Computed values

Task: estimate the G0W0 from r2SCAN result for BaLa2O4 (space group Pnma) (start: r²SCAN).
Answer: lowest direct E<sub>g</sub>^QP (G0W0 from r2SCAN) 5.07 eV and smallest vertical gap minus band gap by single-shot GW on r2SCAN orbitals 0.05 eV

Q: What does G0W0 from r2SCAN give for La<sub>2</sub>Si<sub>3</sub>O<sub>9</sub> (space group #176) (start: r²SCAN)?
A: The lowest direct E<sub>g</sub>^QP (G0W0 from r2SCAN) is 8.02 eV and the smallest vertical gap minus band gap by single-shot GW on r2SCAN orbitals is 0.24 eV.

Q: What does G0W0 from r2SCAN give for zircon-type ScVO<sub>4</sub> (space group #141) (start: r²SCAN)?
A: The lowest direct E<sub>g</sub>^QP (G0W0 from r2SCAN) is 4.68 eV and the smallest vertical gap minus band gap by single-shot GW on r2SCAN orbitals is 0.00 eV.
When ScVO4 (I41/amd) is measured, the optical gap is 3.49 eV (77 K, lowest band of the luminescence excitation spectrum).

Q: What does G0W0 from r2SCAN give for ordered Ge<sub>0.125</sub>Si<sub>0.875</sub> (space group #215) (start: r²SCAN)?
A: The lowest direct E<sub>g</sub>^QP (G0W0 from r2SCAN) is 1.12 eV and the smallest vertical gap minus band gap by single-shot GW on r2SCAN orbitals is 0.00 eV.

Task: estimate the G0W0 from r2SCAN result for antifluorite Mg<sub>2</sub>Si (start: r²SCAN).
Answer: lowest direct E<sub>g</sub>^QP (G0W0 from r2SCAN) 2.71 eV and smallest vertical gap minus band gap by single-shot GW on r2SCAN orbitals 1.88 eV
Measurements on it find a smallest direct gap of 2.1 eV (fluorite, Γ15 to Γ1 transition, from optical spectra).

Task: estimate the G0W0 from r2SCAN result for the samarium telluride Sm<sub>2</sub>Te<sub>3</sub> (space group #62) (start: r²SCAN) (remark: 4f levels left out).
Answer: lowest direct E<sub>g</sub>^QP (G0W0 from r2SCAN) 0.77 eV and smallest vertical gap minus band gap by single-shot GW on r2SCAN orbitals 0.00 eV
As measured, it has a band gap of 0.7 eV.

Task: estimate the G0W0 from r2SCAN result for the calcium titanium oxide CaTi<sub>3</sub>O<sub>7</sub> (space group #62) (start: r²SCAN).
Answer: lowest direct E<sub>g</sub>^QP (G0W0 from r2SCAN) 5.76 eV and smallest vertical gap minus band gap by single-shot GW on r2SCAN orbitals 0.00 eV

Q: What does G0W0 from r2SCAN give for the lanthanum indium oxide La<sub>3</sub>In<sub>5</sub>O<sub>12</sub> (space group #230) (start: r²SCAN)?
A: The lowest direct E<sub>g</sub>^QP (G0W0 from r2SCAN) is 4.11 eV and the smallest vertical gap minus band gap by single-shot GW on r2SCAN orbitals is 0.00 eV.

Task: estimate the G0W0 from r2SCAN result for ZnGa<sub>2</sub>GeN<sub>4</sub> (space group #121) (start: r²SCAN).
Answer: lowest direct E<sub>g</sub>^QP (G0W0 from r2SCAN) 3.30 eV and smallest vertical gap minus band gap by single-shot GW on r2SCAN orbitals 0.00 eV
When ZnGa2GeN4 (alloy, P63mc) is measured, the band gap is 3.02 eV.

Task: estimate the G0W0 from r2SCAN result for the cadmium beryllium telluride Cd<sub>3</sub>BeTe<sub>4</sub> (space group #215) (start: r²SCAN).
Answer: lowest direct E<sub>g</sub>^QP (G0W0 from r2SCAN) 2.39 eV and smallest vertical gap minus band gap by single-shot GW on r2SCAN orbitals 0.00 eV

Task: estimate the G0W0 from r2SCAN result for the potassium hafnium oxide K<sub>4</sub>Hf<sub>5</sub>O<sub>12</sub> (space group #164) (start: r²SCAN).
Answer: lowest direct E<sub>g</sub>^QP (G0W0 from r2SCAN) 5.40 eV and smallest vertical gap minus band gap by single-shot GW on r2SCAN orbitals 0.00 eV

Task: estimate the G0W0 from r2SCAN result for CdAl<sub>4</sub>As<sub>4</sub>S (space group #31) (start: r²SCAN).
Answer: lowest direct E<sub>g</sub>^QP (G0W0 from r2SCAN) 2.65 eV and smallest vertical gap minus band gap by single-shot GW on r2SCAN orbitals 0.00 eV

Task: estimate the G0W0 from r2SCAN result for CaCN<sub>2</sub> (space group #166) (start: r²SCAN).
Answer: lowest direct E<sub>g</sub>^QP (G0W0 from r2SCAN) 6.58 eV and smallest vertical gap minus band gap by single-shot GW on r2SCAN orbitals 0.68 eV

Q: What does G0W0 from r2SCAN give for 4H-SiC (space group #186) (start: r²SCAN)?
A: The lowest direct E<sub>g</sub>^QP (G0W0 from r2SCAN) is 4.71 eV and the smallest vertical gap minus band gap by single-shot GW on r2SCAN orbitals is 1.24 eV.
In experiments on SiC (3C, F-43m), the smallest direct gap is 6.0 eV (298 K).

Q: What does G0W0 from r2SCAN give for Zn4Te3Se (space group P-43m) (start: r²SCAN)?
A: The lowest direct E<sub>g</sub>^QP (G0W0 from r2SCAN) is 2.38 eV and the smallest vertical gap minus band gap by single-shot GW on r2SCAN orbitals is 0.00 eV.

Q: What does G0W0 from r2SCAN give for ZnGeAsP (space group #24) (start: r²SCAN)?
A: The lowest direct E<sub>g</sub>^QP (G0W0 from r2SCAN) is 1.77 eV and the smallest vertical gap minus band gap by single-shot GW on r2SCAN orbitals is 0.04 eV.